{"formula": "SrCaPt3O8", "sg": "R3m", "case": "-0.8% uniaxial strain along [11-20]", "xc": "PBE", "volume [Å³/atom]": 14.1}
{"formula": "MgAl2ZrO6", "sg": "I-42m", "case": "at 5 GPa", "xc": "PET-OMat-S (machine-learned potential)", "volume [Å³/atom]": 9.4}
{"formula": "AlH3", "sg": "Pnnm", "case": "-1.5% biaxial strain in the (010) plane", "xc": "PBEsol", "volume [Å³/atom]": 9.4, "observed": "unstrained AlH3 (Pnnm): volume = 9.52 Å³/atom (293 K, diffraction)"}
{"formula": "Cd6S3SeTe2", "sg": "P3m1", "case": "+3% biaxial strain in the (11-20) plane", "xc": "Stillinger-Weber (force field)", "volume [Å³/atom]": 29.2}
{"formula": "ordered Cd0.25Hg0.25Zn0.5S", "sg": "P3m1", "case": "at 2 GPa", "xc": "PBE", "volume [Å³/atom]": 22.5}
{"formula": "CoRu", "sg": "R-3m", "xc": "LDA", "remark": "not the ground state; doubtful", "volume [Å³/atom]": 11.6}
{"formula": "PbFe2HfO6", "sg": "R3", "xc": "PET-OMat-S (machine-learned potential)", "volume [Å³/atom]": 12.5}
{"formula": "ScBa2NbO6", "sg": "P4/mmm", "case": "+0.8% biaxial strain in the (001) plane", "xc": "LDA", "volume [Å³/atom]": 13.8}
{"formula": "ZnSbBiS", "sg": "P4/nmm", "case": "at 3 GPa", "xc": "optB88-vdW", "volume [Å³/atom]": 23.7}
{"formula": "TaVS5", "sg": "I4mm", "case": "at 1.5 GPa", "xc": "PBEsol", "volume [Å³/atom]": 30.1}
{"formula": "Cu2HOI", "sg": "Pnma", "case": "at 8 GPa", "xc": "PBEsol", "volume [Å³/atom]": 13.2}
{"formula": "GeSc2Te4", "sg": "I-4m2", "xc": "MACE-MPA-0 (machine-learned potential)", "volume [Å³/atom]": 29.6}
{"formula": "CsAu3Se2", "sg": "P-3m1", "xc": "MACE-MPA-0 (machine-learned potential)", "volume [Å³/atom]": 34.0, "observed": "volume = 29.64 Å³/atom (diffraction)"}
{"formula": "rutile nickel difluoride", "xc": "CHGNet 0.3.0 (machine-learned potential)", "remark": "not the ground state", "volume [Å³/atom]": 11.5, "observed": "volume = 11.12 Å³/atom (diffraction)"}
{"formula": "ordered Ge0.5Si0.5O2", "sg": "Pc", "case": "+1.5% uniaxial strain along [010]", "xc": "CHGNet 0.3.0+D3(BJ) (machine-learned potential)", "volume [Å³/atom]": 14.5}
{"formula": "CsCl-type iron monoaluminide", "case": "+1.6% biaxial strain in the (001) plane", "xc": "revPBE", "volume [Å³/atom]": 12.3, "observed": "unstrained FeAl (Pm-3m): volume = 12.32 Å³/atom (diffraction)"}